Task: estimate the PBE result for AuGaH6Rb2 (No. 225).
Answer: calculated energy band gap 0.0 eV

Task: estimate the HSE06@PBE result for Sr2HfPbO6 (P4/mmm) (at 6 GPa).
Answer: calculated energy band gap 3.8 eV

In the lab, unstrained ZnO (P63mc) shows a band gap of 3.44 eV.
Task: estimate the rVV10 result for ZnO (zinc monoxide) (No. 123) ((001) biaxial strain, ε = +1.2%).
Answer: calculated energy band gap 0.0 eV

Task: estimate the PBEsol result for Fe4Se3Te (No. 25) (under biaxial strain of +2% in the (001) plane, other dimensions fixed).
Answer: calculated energy band gap 0.0 eV

Q: What does PBE give for Al2LaO6Sc (No. 44)?
A: The calculated energy band gap is 3.7 eV.

Q: What does PBE0@PBE give for Al2AsP (No. 160) (under 1.5 GPa)?
A: The calculated energy band gap is 2.7 eV.

Q: What does r2SCAN give for Cd4SSeTe2 (No. 156)?
A: The calculated energy band gap is 0.6 eV.

Task: estimate the r2SCAN+rVV10 result for CdAl2O4 (cadmium aluminum oxide) (No. 62).
Answer: calculated energy band gap 2.9 eV

Q: What does LDA give for SbScSe2Te (No. 160) ((0001) biaxial strain, ε = +1.6%)?
A: The calculated energy band gap is 0.0 eV.

Task: estimate the WC result for AuInLiSn (No. 216).
Answer: calculated energy band gap 0.0 eV

Task: estimate the HSE06@PBE result for RbAsF6 (rubidium hexafluoroarsenate(V)) (No. 148).
Answer: calculated energy band gap 7.6 eV

Task: estimate the rev-vdW-DF2 result for PbBeS2 (P3m1).
Answer: calculated energy band gap 0.4 eV

Q: What does B3LYP give for Pb5SnS4Se2 (P1) (+1% biaxial strain in the (001) plane)?
A: The calculated energy band gap is 1.1 eV.

In the lab, HfSe2 (P-3m1) shows a band gap of 1.13 eV (n-type).
Q: What does HSE06@PBE give for CdI2-type hafnium(IV) selenide ((0001) biaxial strain, ε = -1%)?
A: The calculated energy band gap is 0.9 eV.

In the lab, Si3N4 (amorphous) shows a band gap of 5.0 eV (approximate value).
Q: What does GLLB-SC give for willemite-II trisilicon tetranitride?
A: The calculated energy band gap is 6.8 eV.

Q: What does B3PW91 give for O4SnTi (No. 65)?
A: The calculated energy band gap is 3.5 eV.

Task: estimate the PBE0 result for TaNbO5 (Pm) (-0.75% uniaxial strain along [100]).
Answer: calculated energy band gap 3.8 eV

Q: What does r2SCAN+rVV10 give for Al2Ge2Se5 (No. 164)?
A: The calculated energy band gap is 0.0 eV.

Q: What does GFN1-xTB (tight binding) give for Ge2Si (No. 156) (uniaxial strain ε = -1% along [11-20])?
A: The calculated energy band gap is 0.0 eV.

Q: What does MS2 give for L10 PtZn (No. 123) ((001) biaxial strain, ε = -2%)?
A: The calculated energy band gap is 0.0 eV.

Task: estimate the HSE06 result for Bi3Sr4 (No. 220).
Answer: calculated energy band gap 0.0 eV

Task: estimate the HSE06@PBE result for MgCdTe2 (P3m1).
Answer: calculated energy band gap 2.1 eV

Q: What does LDA give for Al3In3N5P (No. 156)?
A: The calculated energy band gap is 0.0 eV.

Q: What does PBE+rVV10L give for CrO3V (No. 146)?
A: The calculated energy band gap is 0.0 eV.

Q: What does WC give for ZrTiSi2 (Pm)?
A: The calculated energy band gap is 0.0 eV.

When Si (Fd-3m) is measured, the band gap is 1.12 eV (diamond cubic, 300 K, absorptance spectroscopy with Tauc analysis).
Q: What does B3PW91 give for Si (elemental silicon)?
A: The calculated energy band gap is 1.7 eV.

Task: estimate the HSE06 result for Cd4S2SeTe (No. 156).
Answer: calculated energy band gap 0.8 eV

Q: What does WC give for GeTi (No. 216)?
A: The calculated energy band gap is 0.2 eV.

Q: What does PBE give for CCu3Se (No. 38) (uniaxial strain ε = -0.8% along [010])?
A: The calculated energy band gap is 0.0 eV.

Task: estimate the LDA result for NaGaSeTe (P-6m2) (on the lattice of InGaSeTe).
Answer: calculated energy band gap 0.0 eV

Experiment gives In0.5Ga0.5N (alloy, wurtzite, P63mc) a band gap of 1.75 eV (film, 295 K, optical absorption).
Q: What does GLLB-SC give for GaInN2 (No. 8) (uniaxial strain ε = -1% along [010])?
A: The calculated energy band gap is 1.0 eV.

In the lab, unstrained Li2O (Fm-3m) shows a band gap of 8.0 eV.
Q: What does HSE06+D3(BJ) give for α-dilithium oxide (under biaxial strain of +3.6% in the (110) plane, other dimensions fixed)?
A: The calculated energy band gap is 6.4 eV.